Calculated properties

When tetragonal SrCu2SiS4 (I-42m) (biaxial ε_∥ = +3.6%, (001) plane) is calculated with r2SCAN+D3(BJ)-ATM (remark: without LO-TO splitting), the top optical phonon is 512 cm-1.
We ran DFT (r2SCAN) on tetragonal Al5As4Sb (I-4m2) (remark: doubtful) and found that its hole mass (harmonic mean over directions) is 0.279 m_e.
We ran optB86b-vdW+U+SOC on GdVO4 (P4/nbm) (-3% uniaxial strain along [110], other dimensions held) and found that its theoretical band gap is 2.36 eV.
We ran DFT (PBEsol) on orthorhombic carborundum (SiC) (Imm2) (biaxial ε_∥ = +0.75%, (010) plane) and found that its energy relative to the unstrained cell is 1.643 meV/atom and its mean in-plane stress, positive in tension is 3.451 GPa.
When orthorhombic Y3NbO7 (Cmcm) is calculated with DFT (r2SCAN), the density is 5.457 g/cm³, the mean distance to the nearest neighbour is 2.086 Å, the lattice constant a is 10.54 Å, the lattice constant b is 7.296 Å, the lattice constant c is 7.463 Å and the mean distance from the Y site to its first shell of neighbours is 2.341 Å.
We ran DFT (r2SCAN) on trigonal CaBi2O6 (P-31m) (remark: without LO-TO splitting) and found that its top optical phonon is 577 cm-1.
We ran DFT (r2SCAN) on rhombohedral CaCuZnAl (R3m) and found that its energy of formation is -0.28 eV/atom.
When tetragonal In2SnSe (I-42d) is calculated with DFT (r2SCAN), the volume is 33.1 Å³/atom.
We ran hybrid DFT (HSE06) on LaSe2 (Immm) (+2.25% biaxial strain in the (010) plane, other dimensions held) and found that its theoretical band gap is 1.97 eV. In experiments on LaSe2 (P21/c), the band gap is 1.06 eV (film, optical transmission).
When tetragonal TiWGe (I4mm) is calculated with DFT (PBEsol) (remark: without LO-TO splitting), the top optical phonon is 290 cm-1.
We ran PET-OMAD-S (machine-learned potential) on tetragonal AgCu8 (I4/mmm) (biaxial ε_∥ = +1.6%, (001) plane) and found that its volume is 12.0 Å³/atom.
We ran B3PW91 on orthorhombic strontium carbonate (SrCO3) (Imm2) (fixed BaCO3 cell) and found that its theoretical smallest direct gap is 6.261 eV.
We ran r2SCAN+rVV10 on monoclinic NbPt2S6 (C2/m) and found that its density is 6.205 g/cm³, its mean distance to the nearest neighbour is 2.401 Å, its lattice constant a is 11.66 Å, its lattice constant b is 3.510 Å, its lattice constant c is 9.845 Å and its β of the conventional cell is 116.2 °.
We ran PET-OMat-S (machine-learned potential) on VFe3Se4 (P-43m) and found that its elastic constant C11 is 28.40 GPa, its elastic constant C12 is 8.70 GPa and its elastic constant C44 is -1.27 GPa.
We ran DFT-LDA on ZrTiLiIn (P4mm) (remark: doubtful) and found that its mean Fermi velocity is 2.190 10⁵ m/s.
When rhombohedral BFO (R3c) (biaxial ε_∥ = -1%, (0001) plane) is calculated with DFT (PBEsol), the net moment is 0.00 μB/atom. Experiment gives BiFeO3 (perovskite) a saturation moment per atom of 0.01 μB (in a saturating field, 5 K, weak ferromagnetism of canted antiferromagnet, epitaxial film, SQUID magnetometry).
When tetragonal Y6Mg2AlIn3 (I4mm) is calculated with DFT-LDA (remark: doubtful: it includes the strain energy of another functional's geometry), the energy of formation is -0.40 eV/atom.
We ran PET-OMat-S (machine-learned potential) on MgMoN2 (P63mc) and found that its lowest optical phonon at the zone centre (negative if imaginary) is -81.07 cm⁻¹.
When monoclinic RbCrTeS (Cm) is calculated with DFT (r2SCAN) (remark: doubtful: two programs disagree under PBEsol), the hole mass (harmonic mean over directions) is 1.342 m_e.
We ran rev-vdW-DF2 on orthorhombic Ti2WAl3 (Cmmm) and found that its energy of formation is -0.29 eV/atom.
We ran DFT (PBEsol) on rhombohedral aluminium selenide (Al2Se3) (R-3c) and found that its lowest optical phonon at the zone centre (negative if imaginary) is 109.1 cm⁻¹.
When Ti3Mn2Fe (P4/mmm) (+3% biaxial strain in the (001) plane) is calculated with DFT (PBEsol), the volume is 13.2 Å³/atom.
We ran TM on inverse Heusler Mn2RuSn and found that its energy of formation is -0.03 eV/atom.
We ran DFT (PBEsol) on RuCo2NiSi8 (P4/mmm) and found that its lowest optical phonon at the zone centre (negative if imaginary) is 138.4 cm⁻¹.
We ran DFT (r2SCAN) on rhombohedral LuRhH6 (R-3m) and found that its bulk modulus is 86 GPa.
We ran r2SCAN+rVV10+SOC on rhombohedral Mg2Zn3S4Te (R3m) (biaxial ε_∥ = +1.5%, (0001) plane) and found that its energy relative to the unstrained cell is 3.737 meV/atom and its mean in-plane stress, positive in tension is 1.743 GPa.
We ran DFT (PBEsol) on tetragonal Ta2W2Ag (I4/mmm) (fixed Ta2W2Ru cell) and found that its lowest optical phonon at the zone centre (negative if imaginary) is 107.8 cm⁻¹.
When triclinic BaPb3Ga4O10 (P1) is calculated with DFT (PBEsol), the static permittivity is 24.0.
When orthorhombic Ca3In2Ge (Cmmm) is calculated with BEEF-vdW (remark: doubtful), the density of states within about 0.2 eV of the Fermi level is 0.310 states/eV per atom.
We ran PET-OMat-S (machine-learned potential) on trigonal MoRuIrO6 (P3m1) (biaxial ε_∥ = -1%, (0001) plane) and found that its energy relative to the unstrained cell is 2.597 meV/atom and its mean in-plane stress, positive in tension is -4.180 GPa.
We ran TM on VIr3 (Pm-3m) and found that its volume is 13.7 Å³/atom. In the lab, it shows a volume of 13.85 Å³/atom (diffraction).
When tetragonal Ti3WPt2 (P4/mmm) is calculated with vdW-DF-cx (remark: doubtful: it includes the strain energy of another functional's geometry), the energy of formation is -0.66 eV/atom.